Calculated properties

crystal	symmetry	method	result	measured
BiGeTaO$_{6}$	Cc, monoclinic	r2SCAN+rVV10	ΔH$_{f}$ -2.23 eV per atom	-
KAu2Bi	Pmmn	r²SCAN	cell volume per atom 31.1 Å³/atom	-
KBiHfS$_{4}$	Pmma, orthorhombic	r2SCAN+rVV10	magnetic moment per atom 0.00 Bohr magnetons per atom	-
Lu$_{2}$ZrO$_{5}$	C2/m, monoclinic	r²SCAN	magnetic moment per atom 0.00 Bohr magnetons per atom	-
Cs$_{3}$SbS$_{3}$	P2$_{1}$3, cubic	r2SCAN+rVV10	calculated smallest direct band-gap energy E$_{g}$,dir 3.01 eV	-
KGd$_{2}$N$_{2}$	I4/mmm, tetragonal	r²SCAN	ΔH$_{f}$ -1.12 eV per atom	-
Cs$_{4}$SrSn$_{3}$Se$_{9}$	R3, rhombohedral	r2SCAN+rVV10	calculated density 4.72 g/cm3; energy above the convex hull of competing phases -14 meV/atom; E$_{coh}$ 3.50 eV per atom	-
RePtAl$_{3}$	P3m1, trigonal	r²SCAN	calculated density 9.53 g/cm3; energy above the convex hull of competing phases 261 meV/atom; E$_{coh}$ 5.26 eV per atom; Fermi-level density of states 0.32 per eV per atom	-
NaHg2O2I	Cccm	r2SCAN+rVV10	cell volume per atom 21.2 Å³/atom	NaHg2O2I (P6222): volume = 21.50 Å³/atom (diffraction)
MgSnN$_{2}$	R$\bar{3}$m, rhombohedral	GGA-PBE	calculated density 6.15 g/cm3; energy above the convex hull of competing phases 96 meV/atom; E$_{coh}$ 4.04 eV per atom	-
Pd$_{2}$SeSCl$_{2}$	Cm, monoclinic	r2SCAN+rVV10	ΔH$_{f}$ -0.53 eV per atom	-
LiPrW2O8	P-1	HSE06	cell volume per atom 13.2 Å³/atom	volume = 12.93 Å³/atom (diffraction)
CuReO$_{4}$	I$\bar{4}$2m, tetragonal	r²SCAN	ΔH$_{f}$ -1.38 eV per atom	-
Mn$_{2}$NiCuAs$_{2}$	P$\bar{4}$m2, tetragonal	r²SCAN	calculated density 6.79 g/cm3; E$_{coh}$ 3.75 eV per atom; Fermi-level density of states 0.184 per eV per atom	-
Cs$_{2}$CuSb	C2/m, monoclinic	HSE06	calculated bandgap 1.47 eV	-
NaBiCu$_{2}$F$_{8}$	I422, tetragonal	r²SCAN	magnetic moment per atom 0.00 Bohr magnetons per atom	-